DFT results

[PBEsol, Reuss's bound at 300 K] Lu2CSb (P63/mmc): bulk modulus in the Reuss approximation at 300 K calculated with the PBEsol functional = 94.4 GPa
[r²SCAN] SrGa6 (Cmmm): volumetric mass density = 5.83 g/cm^3, energy relative to competing phases = 103 meV/atom, cohesive energy Ec = 2.93 eV/atom, density of states at the Fermi energy = 0.35 per eV per atom
[PBE] CaRhP (Pnma): volumetric mass density = 5.45 g/cm^3, energy relative to competing phases = 20 meV/atom, cohesive energy Ec = 4.67 eV/atom, density of states at the Fermi energy = 0.48 per eV per atom
[r2SCAN+rVV10] BaAg2Sb2 (C2/m): calculated band gap = 0.0 eV
[r2SCAN, from the optical spectrum] Mg3PdZn3Al2 (P-62m): free-carrier plasma energy = 5.90 eV
[r2SCAN+rVV10] Ni2HfTe2 (P-3m1): barrier height for layer gliding = 2.10 meV/Å^2, interlayer sliding barrier (at the harder gap if there are two) = 2.10 meV/Å^2
[r²SCAN] Cs3NbF8 (I-42m): largest squared coupling factor of the longitudinal thickness mode = 1.0 %, highest longitudinal piezoelectric charge constant = 9.8 pC/N, maximum longitudinal piezoelectric constant e33 = 0.18 C/m2, largest transverse piezoelectric stress coefficient e31,f of a film clamped in plane = 0.25 C/m2, highest longitudinal piezoelectric g constant = 130.5 mV m/N, maximum piezoelectric energy-harvesting FOM (e31,f)²/(ε_0ε_r) = 0.8 GPa
[PBEsol] SrPtP (P63/mmc): electrical resistivity of a square nanowire 8 nm wide at 300 K = 32.2 μΩ-cm
[r2SCAN+rVV10] RaGeO3 (C2/c): volumetric mass density = 5.99 g/cm^3, energy relative to competing phases = -5 meV/atom, cohesive energy Ec = 5.33 eV/atom
[r2SCAN+rVV10 with independent particles and HSE06's gap, at long wavelengths] Li8Ta2O5F4 (P2/m): Δn(ω→0) in the IPA = 0.480, static refractive index in the independent-particle approximation = 2.09
[r²SCAN] SrTeO3 (P1), no spin: volumetric mass density = 5.03 g/cm^3, cohesive energy Ec = 4.58 eV/atom [lab value: SrTeO3 (phase not stated): density = 4.82 g/cm³]
[a learned potential, harmonic, on a structure that the potential relaxed and DFT didn't] SbCl5 (P63/mmc): lowest zone-center optical phonon frequency (MLIP, imaginary shown as negative) = -17 cm^-1, MLIP highest zone-center phonon frequency without the non-analytical correction = 406 cm^-1, lowest vibrational wavenumber among modes that double the unit cell (machine-learned force field, negative when imaginary) = -17 cm^-1, frequency of the most unstable phonon mode with a machine-learned interatomic potential (negative, or 0 if all modes are stable) = -17 cm^-1, maximum phonon frequency (machine-learning potential) = 426 cm^-1
[strained cells' stresses (r2SCAN+rVV10)] NaAsTe2 (R-3m), temperature: 300, carriers: holes, doping: 19: longitudinal elastic constant supplied to AMSET = 68 GPa
[r2SCAN+rVV10] Ca3O2(OH)2 (R-3m): volumetric mass density = 2.92 g/cm^3, energy relative to competing phases = 12 meV/atom, cohesive energy Ec = 5.11 eV/atom
[r²SCAN] K3Cu3As2 (R-3m): electronic part of the relative permittivity at the r²SCAN level = 7.26
[r2SCAN+D4] ordered Ta0.5Nb0.5SeCl (P3m1): volume per atom = 21 Å³ per atom
[r2SCAN, for the best-conducting or the mean polarisation] MoPtGe (Pnma): lowest plasmon excitation energy (polarization-averaged or polarized along the best-conducting direction) = 22.72 eV
[r2SCAN+rVV10 with independent particles and HSE06's gap, at 589 nm] ScInOBr2 (Cmcm): birefringence Δn at 589 nm for a photon energy below the direct gap = 0.112, index of refraction at λ = 589 nm (if hν is below the direct bandgap) = 2.36
[vdW-DF-cx] BaPb2Cl6 (P321): volume per atom = 27 Å³ per atom
[r²SCAN] sodium hexafluorobismuthate (R-3): volume per atom = 16 Å³ per atom [lab value: volume = 16.36 Å³/atom (diffraction)]
[r²SCAN] ordered Cs0.5K0.5MoS3 (P1): formation energy from the elements = -1.0 eV/atom
[r2SCAN+rVV10] MgSiF6 (R-3) (remark: without LO-TO splitting): top zone-centre optical mode = 733 cm^-1
[r2SCAN+rVV10] K3PtGe4 (Pmmn): majority-minus-minority spin polarisation of the current = 0.0 %, rms electron velocity at the Fermi level = 8.06 10⁵ m/s, min. plasma freq. over all directions = 0.26 eV, ρ0λ = 37.7 10⁻¹⁶ Ω m², resistivity–mean free path product along the most favorable axis = 14.1 10⁻¹⁶ Ω m², max. plasma freq. = 5.42 eV
[linear response in PBEsol] NaCaAu4 (F-43m): electron-phonon coupling strength = 0.25